DFT results

ordered Ga0.2Al0.8P0.2As0.8 (Imm2, no. 44), at 3 GPa by DFT-r2SCAN => lowest optical phonon frequency at Γ (imaginary shown as negative) 78.64 cm-1, average high-frequency dielectric constant 8.390, long-wavelength refractive index n∞ averaged over polarisation directions 2.897
ZrNbN2 (P4/mmm), +2.25% shear strain between [110] and [001] by DFT-PBEsol => lowest optical phonon frequency at Γ (imaginary shown as negative) 160.5 cm-1
SrPdZn4 (P-6m2, no. 187) by DFT-PBEsol => lowest optical phonon frequency at Γ (imaginary shown as negative) 82.18 cm-1
Al3Ni2 (Immm, no. 71), +2% biaxial strain in the (100) plane, other dimensions held by PET-MAD-S 1.6 (machine-learned potential) => lowest optical phonon frequency at Γ (imaginary shown as negative) 82.44 cm-1
AgGeSeS2 (C2/m, no. 12) by rVV10 => lowest optical phonon frequency at Γ (imaginary shown as negative) 25.46 cm-1
BiSe2S3F (P1, no. 1) by r2SCAN+D3(BJ) => lowest optical phonon frequency at Γ (imaginary shown as negative) 30.15 cm-1
Pt2Al (Cmc2_1, no. 36), on the lattice of Ni2Al by DFT-PBEsol => lowest optical phonon frequency at Γ (imaginary shown as negative) 94.54 cm-1
GeO2 (Ima2, no. 46), +1% uniaxial strain along [100] by DFT-PBEsol => lowest optical phonon frequency at Γ (imaginary shown as negative) 74.54 cm-1, average high-frequency dielectric constant 2.479, long-wavelength refractive index n∞ averaged over polarisation directions 1.575 [expt.: unstrained GeO2 (P42/mnm): electronic permittivity 4.1 (in the basal plane); unstrained GeO2 (amorphous): refractive index 1.607 (at 589 nm)]
BaMgO2 (P3121) by DFT-r2SCAN => lowest optical phonon frequency at Γ (imaginary shown as negative) 85.04 cm-1, average high-frequency dielectric constant 3.401, long-wavelength refractive index n∞ averaged over polarisation directions 1.844, linear birefringence (e-ray index minus o-ray index) 0.021
ScAg2Al3 (P6/mmm, no. 191), on the lattice of ScCu2Al3 by DFT-HSE06 => lowest optical phonon frequency at Γ (imaginary shown as negative) -72.24 cm-1
GeSe2 (R-3m, no. 166) by HSE06+D3(BJ) (remark: doubtful: it relaxed to a cell whose proportions differ from the given one's by over 8%) => lowest optical phonon frequency at Γ (imaginary shown as negative) 95.85 cm-1
CsNaSe (P4/nmm, no. 129) by DFT-PBEsol => lowest optical phonon frequency at Γ (imaginary shown as negative) 48.79 cm-1, average high-frequency dielectric constant 4.238, long-wavelength refractive index n∞ averaged over polarisation directions 2.059, linear birefringence (e-ray index minus o-ray index) -0.007